First-principles data

Task: estimate the PET-OMat-S (machine-learned potential) result for Ti6N (P-31m).
Answer: VRH shear modulus G 66.20 GPa, VRH-averaged elastic modulus E 168.6 GPa, single-crystal elastic constant C11 207.6 GPa, single-crystal elastic constant C12 82.81 GPa, single-crystal elastic constant C13 77.29 GPa and single-crystal elastic constant C33 228.5 GPa

Task: estimate the DFT-PBEsol result for Mg substituting for Zn (site 1 of 3) in CaZn11 (I41/amd) (1 in 22).
Answer: energy of substitution -0.28 eV

Task: estimate the DFT-PBEsol result for the (1 0 0) surface plane of perovskite GdVO3 (film 8.4 angstroms in thickness) (remark: not the ground state).
Answer: average nearest-neighbor distance ⟨dNN⟩ 2.002 Å, geometric slab thickness excluding atomic radii 7.378 Å and minimum nearest-neighbour distance 1.868 Å

Task: estimate the DFT-r2SCAN result for the (100) surface of Ni2Si (P4/nmm) (8.5 Å film).
Answer: surface energy σ 2.01 J/m^2

Q: What does MS2 give for a Mo-for-Ti substitution in tetragonal HfZrTi2N4 (No. 123) (1/8 substitution)?
A: The average DOS within approximately ±0.4 eV of the Fermi level is 0.442 states/eV per atom.

Q: What does DFT-HSE06 give for a Mn-for-Cd substitution in wurtzite CdTe (No. 186) (1/18 substitution)?
A: The calculated largest eigenvalue gap in the neighborhood of the Fermi level is 1.619 eV, the calculated energy of the lowest unoccupied state relative to the highest occupied state is 1.619 eV, the cell spin magnetic moment is 5 μ_B and the maximum local spin moment is 4.608 μ_B.
Experimentally, CdTe (P63mc) has a band gap of 1.47 eV (film, UV-Vis absorption).

Q: What does DFT-PBEsol give for Ba substituting for Sr in Sr3Rh2Zn (R-3c) (1 in 12)?
A: The energy of substitution is -0.02 eV.

Q: What does DFT-r2SCAN give for a (11-20) film of FrZnBi (about 9 Å thick, with As for the outermost Bi)?
A: The E_vac − E_CBM is 2.22 eV.